GGA-PBEsol gives rhombohedral iron vanadium oxide FeVO3 [No. 161] ((0001) plane strained biaxially by +3%, remaining dimensions unchanged) (remark: doubtful) a magnetic moment per atom of 0.6 Bohr magnetons per atom. As measured, unstrained FeVO3 (phase not stated) has a saturation moment per atom of 0.03 μB (4.2 K, at 11 kG, weak net moment, vibrating coil magnetometer).

RPBE gives a sheet of VSn3S8 (+3% biaxial strain in its plane) (remark: doubtful: the cells may be in different spin or electronic states, so their differences needn't come from the stated change) a magnetic moment per atom of 0.1 Bohr magnetons per atom.

GGA-PBEsol predicts that MnCo2Ni [Pmma] (+2% uniaxial strain along [010]) has a magnetic moment per atom of 1.2 Bohr magnetons per atom.

RPBE predicts that spinel ZnCr2S4 [No. 227] has a magnetic moment per atom of 0.9 Bohr magnetons per atom. In experiments on it, the saturation moment per atom is 0.8571 μB (single crystal, in a saturating field, 1.5 K, pulsed-field magnetisation).

mBJ predicts that tetragonal rubidium copper manganese sulfide RbCuMnS2 [No. 119] ((001) plane strained biaxially by -4.5%, remaining dimensions unchanged) has a magnetic moment per atom of 1.0 Bohr magnetons per atom.

GGA-PBEsol gives NbMnFe4 [P63mc] a magnetic moment per atom of 1.3 Bohr magnetons per atom.

LDA gives rhombohedral MnPSe3 [No. 148] (under 2 GPa) a magnetic moment per atom of 0.0 Bohr magnetons per atom.

GGA-PBE predicts that CoPd [P-6m2] has a magnetic moment per atom of 1.1 Bohr magnetons per atom. When CoPd (alloy, Fm-3m) is measured, the saturation moment per atom is 1.165 μB (magnetic induction).

r²SCAN gives LaRu3Pb2 [P6/mmm] a magnetic moment per atom of 0.2 Bohr magnetons per atom.

GGA-PBE gives MnWAl2 [P4/mmm] (on the lattice of MnFeAl2) a magnetic moment per atom of 0.7 Bohr magnetons per atom.

vdW-DF predicts that hexagonal intermetallic RhCo [No. 187] (+2.4% equibiaxial strain in (10-10)) has a magnetic moment per atom of 1.3 Bohr magnetons per atom.

GGA-PBEsol gives tetragonal lanthanum manganese aluminum selenide La2MnAlSe6 [No. 123] a magnetic moment per atom of 0.4 Bohr magnetons per atom.

SCAN predicts that tetragonal perovskite PbVO3 (+2.25% equibiaxial strain in (001)) has a magnetic moment per atom of 0.0 Bohr magnetons per atom.

GGA-PBE predicts that rhombohedral intermetallic FePd [No. 166] (moments aligned ferromagnetically) has a magnetic moment per atom of 1.6 Bohr magnetons per atom. Experiment gives FePd (disordered fcc, Fm-3m) a saturation moment per atom of 1.5 μB (298 K, atomically disordered).

GGA-PBEsol predicts that trigonal barium manganese phosphide BaMn2P2 [No. 164] has a magnetic moment per atom of 0.7 Bohr magnetons per atom.

GGA-PBE predicts that tetragonal strontium manganese oxide SrMnO3 [No. 140] (same cell size and shape as CaMnO3) has a magnetic moment per atom of 0.0 Bohr magnetons per atom.

MS2 predicts that hexagonal SbVSe4 [No. 187] has a magnetic moment per atom of 0.2 Bohr magnetons per atom.

r²SCAN predicts that cubic intermetallic Ir4Mn3Al [No. 229] has a magnetic moment per atom of 1.5 Bohr magnetons per atom.

GGA-PBE predicts that rhombohedral cadmium manganese telluride CdMn3Te4 [No. 160] has a magnetic moment per atom of 1.9 Bohr magnetons per atom.

GGA-PBE gives Ba2FeNbO6 [Amm2] (-0.5% biaxial strain in the (001) plane) a magnetic moment per atom of 0.4 Bohr magnetons per atom.

GGA-PBE predicts that orthorhombic zinc manganese nickel oxide ZnMnNiO4 [No. 74] has a magnetic moment per atom of 0.1 Bohr magnetons per atom. In experiments on ZnMnNiO4 (spinel, Fd-3m), the saturation moment per atom is 0.124 μB (4.2 K).

r²SCAN predicts that hexagonal intermetallic MnV [No. 187] has a magnetic moment per atom of 1.3 Bohr magnetons per atom.

r²SCAN predicts that rhombohedral barium manganese gallium oxide Ba3MnGaO6 [No. 167] has a magnetic moment per atom of 0.4 Bohr magnetons per atom.

RPBE predicts that orthorhombic Fe4TeSeO12 [No. 65] has a magnetic moment per atom of 0.3 Bohr magnetons per atom.

GGA-PBE gives orthorhombic intermetallic Fe2PtNi5 [No. 47] ((001) plane strained biaxially by -3%, remaining dimensions unchanged) a magnetic moment per atom of 1.2 Bohr magnetons per atom.

vdW-DF gives trigonal lithium chromium oxide Li2CrO2 [No. 164] a magnetic moment per atom of 0.8 Bohr magnetons per atom.

GGA-PBE gives orthorhombic strontium ruthenium tin oxide Sr3Ru2SnO9 [No. 65] (+0.75% equibiaxial strain in (001)) a magnetic moment per atom of 0.3 Bohr magnetons per atom.

r²SCAN gives Ni4TiGeO8 [F-43m] (+2.25% biaxial strain in the (111) plane) a magnetic moment per atom of 0.6 Bohr magnetons per atom.

LAK gives L12 Ni3Fe [No. 221] ((001) plane strained biaxially by +3%, remaining dimensions unchanged) a magnetic moment per atom of 1.4 Bohr magnetons per atom. Measurements on unstrained Ni3Fe (Cu3Au type, Pm-3m) find a saturation moment per atom of 1.2 μB (0 K, ordered state).

LDA gives monoclinic chromium iodide CrI2 [No. 4] ([100] axis strained uniaxially by -2%) a magnetic moment per atom of 0.0 Bohr magnetons per atom.

rVV10 predicts that BaNi2PAs [P4mm] (spins ferromagnetic) has a magnetic moment per atom of 0.1 Bohr magnetons per atom.

LDA gives orthorhombic ordered Ba0.5Sr0.5RuO3 [No. 44] (remark: doubtful) a magnetic moment per atom of 0.2 Bohr magnetons per atom.